First-principles data

YInAl2As4 (P4/mmm) by PET-OMAD-S (machine-learned potential) (remark: without LO-TO splitting) -> highest zone-center phonon frequency 233 cm⁻¹
ZnSe (F-43m), at the lattice parameters of ZnS by DFT-LDA (remark: without LO-TO splitting) -> highest zone-center phonon frequency 291 cm⁻¹ [measured: unstrained ZnSe (zinc blende, F-43m): highest zone-centre phonon 205 cm⁻¹ (powder, 300 K, Raman scattering)]
HfZr3S8 (R-3m) by MACE-MPA-0 (machine-learned potential) (remark: without LO-TO splitting) -> highest zone-center phonon frequency 328 cm⁻¹
Li3RuC4 (Immm) by GGA-PBEsol (remark: without LO-TO splitting) -> highest zone-center phonon frequency 1701 cm⁻¹